* gamma-BiB3O6 in P2_1/c: r²SCAN bulk modulus 73 GPa [experiment: BiB3O6 (C2): bulk modulus 38 GPa (high-pressure powder XRD)]
* RbNbO3 in P4mm: r²SCAN bulk modulus 62 GPa